Computed values

Q: What does PBEsol give for ScBPAs [R3m, No. 160]?
A: The mean atomic volume is 18.5 Å³ per atom.

Task: estimate the rigid-ion Morse (force field) result for MgZnO2 [I41/amd] (+0.5% uniaxial strain along [100]).
Answer: mean atomic volume 9.3 Å³ per atom

Task: estimate the PBEsol result for ordered W₀.₅Mo₀.₅O₃ [P4/n, No. 85] (ε_biax = +2.4% in the (001) plane).
Answer: mean atomic volume 14.0 Å³ per atom

Q: What does LAK give for wurtzite CdSe [P6₃mc, No. 186]?
A: The mean atomic volume is 30.4 Å³ per atom.
Measurements on it find a volume of 28.05 Å³/atom (diffraction).